Formula; Space group; System; Functional; Remark; Result; observed
WSn2SiO8; R3m, rhombohedral; pressure: 1 GPa; GGA-PBEsol; -; calculated E_g^dir 2.082 eV; -
Ru4GeSi3; R3, rhombohedral; -; GGA-PBEsol; without LO-TO splitting; ω_max(Γ) 437 cm^-1; -
silver sodium oxide AgNa7O4; R-3m, rhombohedral; -; GGA-PBEsol; -; mean atomic volume 20 Å³ per atom; -
Si3C; P-4m2, tetragonal; -; Tersoff (force field); -; mean atomic volume 14 Å³ per atom; -
Co-Ni-Sn compound CoNi3Sn4; R3, rhombohedral; -; GGA-PBEsol; -; formation energy from the elements -0.1 eV atom⁻¹; -
ferroelectric LiTaO3; R3c; -2% uniaxial strain along [11-20]; GGA-PBEsol; -; calculated energy band gap 3.7 eV; unstrained LiTaO3 (R3c): band gap 4.7 eV
BiNb2AsS4; P-3m1; -; PET-OMat-S (machine-learned potential); -; bulk elastic modulus 91 GPa; -
SrFCl; P4/nmm, tetragonal; -; GW (G₀W₀@PBE); -; calculated energy band gap 8.8 eV; -
TaCo2; Fd-3m; on the lattice of TaRu2; GGA-PBEsol; -; magnetic moment per atom 0.7 μ_B/atom; -
Pd-Pt-Ga-Al compound PdPtGaAl; P4mm, tetragonal; -; LAK; doubtful: it includes the strain energy of another functional's geometry; formation energy from the elements -0.7 eV atom⁻¹; -
Ti10Ge5Si; Amm2, orthorhombic; +3% biaxial strain in (100), no Poisson relaxation; GGA-PBE; -; density of states within about 0.4 eV of the Fermi energy 0.737 states/eV per atom; -
TiSSe; P-6m2; P-6m2 order with 50% unlike pairs; GFN1-xTB (tight binding); doubtful: it relaxed to a cell whose proportions differ from the given one's by over 8%; mean atomic volume 18 Å³ per atom; -
cubic ZrBaO3; -; +1.5% biaxial strain parallel to (001); RPBE; -; effective mass of electrons 0.54 m_e; -
CuPt-ordered GaInP2; -; -; GFN1-xTB (tight binding); -; mean atomic volume 24 Å³ per atom; -
rorisite (CaFCl); P4/nmm, tetragonal; -; HSE; -; calculated E_g^dir 7.252 eV; -
tantalum molybdenum sulfide TaMo3S8; Imm2, orthorhombic; -0.5% uniaxial deformation along [010]; vdW-DF-C09; -; calculated energy band gap 0.0 eV; -
Pd; Fm-3m, cubic; -; optB88-vdW; -; mean atomic volume 15 Å³ per atom; volume 14.75 Å³/atom (diffraction)
scandium indium gallium oxide ScInGa2O6; P-3m1, trigonal; -; GGA-PBEsol; -; lowest optical-branch frequency at the BZ center (negative for an imaginary mode) 95.26 cm^-1; -
samarium manganese silicide SmMn2Si2; I4/mmm, tetragonal; -3% biaxial strain in (001), no Poisson relaxation; GGA-PBEsol; -; lowest optical-branch frequency at the BZ center (negative for an imaginary mode) 167.5 cm^-1; -
FePt3B4; Pm; -; optB88-vdW; -; "density of states within about 0.2 eV of the Fermi energy 0.344 states/eV per atom; spin polarisation in the vicinity of the Fermi level -0.35 %; highest spin moment of any atom 0.761 Bohr magnetons"; -
HfSiC2; P3m1, trigonal; -1.5% biaxial strain parallel to (11-20); PBE+SOC; -; effective mass of electrons 0.53 m_e; -
SbVBr8; P2; -; PBE+D3(BJ); -; mean atomic volume 31 Å³ per atom; -
Sr2TiHfO6; Amm2; -; GGA-PBE; doubtful; hole effective mass (harmonic mean over directions) 1.393 m_e; -
AlB3N4; Imm2, orthorhombic; -; GFN1-xTB (tight binding); doubtful: it relaxed to a cell whose proportions differ from the given one's by over 8%; mean atomic volume 12 Å³ per atom; -